Simulation summary

When RbH (Fm-3m) is measured, the volume is 27.35 Å³/atom (298 K, diffraction).
Q: What does LDA give for rubidium hydride [R3m, no. 160]?
A: The volume is 24.1 Å³ per atom.

Q: What does r2SCAN give for Zn2CdS2Se [Cmc2_1, no. 36]?
A: The density is 4.788 g/cm³, the mean distance to the nearest neighbour is 2.391 Å, the lattice constant a is 12.04 Å, the lattice constant b is 6.883 Å, the lattice constant c is 6.466 Å and the mean distance from the Zn site to its 4 nearest neighbours is 2.369 Å.